Calculated properties

With DFT-PBEsol, we obtain for NiRu (P4/mmm, #123) a formation enthalpy of 0.16 eV per atom. Calculations on V3CrO8 (Immm, #71) with DFT-r2SCAN (remark: doubtful: it includes the strain energy of another functional's geometry) yield a formation enthalpy of -2.58 eV per atom. Calculations on Pd3Cu3Sn2 (R3m) with DFT-PBE yield a formation enthalpy of -0.26 eV per atom. Calculations on CuMnSe2 (R-3m, #166) with SevenNet-0 (machine-learned potential) yield a formation enthalpy of -0.21 eV per atom. With DFT-PBEsol, we obtain for Zn2GaAl3O8 (Cm, #8) (remark: doubtful: it includes the strain energy of another functional's geometry) a formation enthalpy of -2.34 eV per atom. With SevenNet-0 (machine-learned potential), we obtain for HfNb5N6 (C2/m, #12) a formation enthalpy of -1.16 eV per atom. With DFT-PBE, we obtain for In2GaAlO6 (R3, #146) (remark: doubtful: it includes the strain energy of another functional's geometry) a formation enthalpy of -1.89 eV per atom. In the lab, LaTe (Fm-3m) shows a formation enthalpy of -279.2 kJ/mol (298 K, Knudsen effusion mass spectrometry). With DFT-r2SCAN, we obtain for rock salt lanthanum monotelluride a formation enthalpy of -1.84 eV per atom. With DFT-r2SCAN, we obtain for IrInP (F-43m, #216) a formation enthalpy of -0.04 eV per atom. Calculations on Mn6GaAl (Cmmm) with DFT-PBEsol yield a formation enthalpy of -0.10 eV per atom. With PBE+U, we obtain for Co4CrSiO8 (C2, #5) a formation enthalpy of -1.83 eV per atom. Experimentally, AlPO4 (P3121) has a formation enthalpy of -1734 kJ/mol (hexagonal, 298.15 K). Calculations on alpha-berlinite (aluminium orthophosphate) with DFT-PBE yield a formation enthalpy of -2.62 eV per atom. Calculations on TiHf2TaO8 (Pmmm, #47) with DFT (LDA) yield a formation enthalpy of -3.55 eV per atom. Calculations on Ti3SSe5 (P3m1) with MACE-MPA-0 (machine-learned potential) (remark: doubtful: it includes the strain energy of another functional's geometry) yield a formation enthalpy of -1.11 eV per atom. With PET-OMat-S (machine-learned potential), we obtain for GeBiSbSe4 (I-4m2, #119) a formation enthalpy of -0.18 eV per atom. Calculations on K2Mn3GaO8 (C2/m, #12) with PBE+U yield a formation enthalpy of -1.83 eV per atom. Experiment gives HfTiO4 (orthorhombic alpha-PbO2 type, disordered, Pbcn) a formation enthalpy of -2034 kJ/mol, or -3.513 eV/atom (powder, 298 K, oxide-melt solution calorimetry with tabulated oxide enthalpies). Calculations on ordered Hf0.5Ti0.5O2 (R-3m, #166) with DFT-PBE yield a formation enthalpy of -3.03 eV per atom. Calculations on SiGe (I-4m2) with PET-OMat-S (machine-learned potential) yield a formation enthalpy of 0.02 eV per atom. Calculations on Ga3GdO6 (Cm, #8) with MACE-MPA-0 (machine-learned potential) yield a formation enthalpy of -2.34 eV per atom. Calculations on AuAlCl2Br2 (Cm, #8) with PBEsol+D3(BJ) (remark: doubtful: it includes the strain energy of another functional's geometry) yield a formation enthalpy of -0.93 eV per atom. With PBE+D3, we obtain for GaInAsSb (R3m) a formation enthalpy of -0.14 eV per atom. Calculations on strontium nitride iodide (R-3m, #166) with DFT-PBEsol yield a formation enthalpy of -1.26 eV per atom. Calculations on TlSbS3 (Pnma, #62) with LAK (remark: doubtful: it includes the strain energy of another functional's geometry) yield a formation enthalpy of -0.27 eV per atom. Calculations on IrV3O8 (C2/m, #12) with DFT-PBEsol yield a formation enthalpy of -2.05 eV per atom. When AuIn2 (Fm-3m) is measured, the formation enthalpy is -18 kcal/mol (298.15 K). With SevenNet-0 (machine-learned potential), we obtain for AuIn2 (Fm-3m) a formation enthalpy of -0.25 eV per atom. Calculations on Ge3C (P21/m) with PET-OMAD-S (machine-learned potential) yield a formation enthalpy of 0.79 eV per atom. Calculations on W2MoTaS8 (P3m1, #156) with SCAN (remark: doubtful: it includes the strain energy of another functional's geometry) yield a formation enthalpy of -0.93 eV per atom. Calculations on Ti2PdCoSi4 (Pm, #6) with DFT-PBE (remark: doubtful: it includes the strain energy of another functional's geometry) yield a formation enthalpy of -0.45 eV per atom. With optB88-vdW, we obtain for MoSSe (P63mc) a formation enthalpy of -0.89 eV per atom. With vdW-DF-C09, we obtain for ordered Cd0.8Hg0.2Te (Cm, #8) a formation enthalpy of -0.19 eV per atom. With rev-vdW-DF2, we obtain for Al3B5N8 (Pmm2) a formation enthalpy of -0.97 eV per atom. With WC, we obtain for RuNi3Si8 (P4/mmm, #123) (remark: doubtful: it includes the strain energy of another functional's geometry) a formation enthalpy of -0.43 eV per atom.